Simulation summary

Formula	Symmetry	Method	Remark	Result	observed
Pb$_2$Bi$_4$Sb$_2$Te$_{11}$	#166	hybrid DFT (HSE06)	-	calculated direct gap E$_g$^dir 0.74 eV	-
Co$_2$N	#58	DFT (r2SCAN)	-	magnetization M 0.00 μB per atom	-
delta2-MoN	-	DFT (r2SCAN)	-	V/N 10.1 Å^3/atom	MoN (P63mc): volume = 10.01 Å³/atom (diffraction)
TlCo$_2$RuO$_6$	#149	DFT (r2SCAN)	-	V/N 14.1 Å^3/atom	-
NaAcTc$_2$O$_6$	#51	r2SCAN+rVV10	-	magnetization M 0.00 μB per atom	-
CaSc$_2$O$_4$	#227	DFT-PBE	-	V/N 13.6 Å^3/atom	CaSc2O4 (Pnma): volume = 12.20 Å³/atom (diffraction)
mackinawite (FeS)	#129	r2SCAN+rVV10	-	calculated direct gap E$_g$^dir 0.68 eV	FeS (P-62c): band gap = 0.1 eV (p-type)
Rb$_2$CuP$_3$S$_9$	#4	HSEsol	-	calculated band gap 3.26 eV	-
Rb$_2$CuAs	#63	DFT-PBE	-	magnetization M 0.00 μB per atom	-
Mn$_3$F$_7$	#2	r2SCAN+U	-	formation energy per atom -2.87 eV/atom	-
Tm$_5$Ag$_{12}$In$_3$	#166	DFT-PBE	4f moments left out	magnetization M 0.00 μB per atom	-
Pb3F10	C2/m	r2SCAN+rVV10	-	V/N 18.6 Å^3/atom	-